Crystal & Space group & System & experiment & Theory & Remark & Calculated energy band gap [eV] \\
\hline
h-BN-type ZnO & P63/mmc & - & ZnO (adamantine, P63mc): band gap 3.3 eV (300 K) & DFT (r2SCAN) & - & 1.5 \\
Mn7NiN2 & P4/mmm & - & - & DFT (r2SCAN) & - & 0.0 \\
monoclinic AsS2Sb2 & C2/m, monoclinic & - & - & MN12-SX & - & 0.9 \\
monoclinic Rb2S4SrZn2 & C2/m, monoclinic & - & - & revM11 & - & 8.1 \\
triclinic AgAl2CuS3Te & P1, triclinic & ordered P1 structure with 50% unlike-atom pairs & - & hybrid DFT (HSE06) & - & 1.6 \\
Ni3Sn-type InNi3 & - & - & band gap 0 eV (a metal, no gap) & hybrid DFT (HSE06) & - & 0.0 \\
NaBa2O6At & Fm-3m & - & - & DFT (r2SCAN) & - & 1.6 \\
SnCd5SeTe5 & Pm & on the lattice of SnGe5SeTe5 & - & hybrid DFT (HSE06) & - & 0.0 \\
normal spinel Mg2SnO4 & Fd-3m & - & - & hybrid DFT (HSE06) & - & 3.7 \\
tetragonal I4Te & I41/amd, tetragonal & - & - & HSEsol & doubtful: the step to a band edge, which was taken from another method's bands, may not hold here & 2.5 \\
cubic Co2FeZn & Fm-3m, cubic & - & - & SCAN & - & 0.0 \\
Zr3Ru2Pt & P4/mmm & +3% biaxial strain in the (001) plane & - & hybrid DFT (HSE06) & - & 0.0 \\